Simulation summary

Q: What does DFT-PBEsol give for SnSi3O8 in P2/m (+1.5% uniaxial strain along [001], other dimensions held)?
A: The calculated electronic band gap is 2.8 eV.

Q: What does DFT-r2SCAN give for WGeSi2O8 in P3m1?
A: The harmonic mean of the directional hole effective masses is 2.224 m_e.

Task: estimate the AM05 result for Mn2NCl in P3m1 (fixed Co2NCl cell).
Answer: magnetic moment 0.7 μB per atom

Task: estimate the GW (G0W0@PBE) result for beta-GaSe in P63/mmc.
Answer: calculated electronic band gap 1.8 eV
When it is measured, the band gap is 2.0 eV.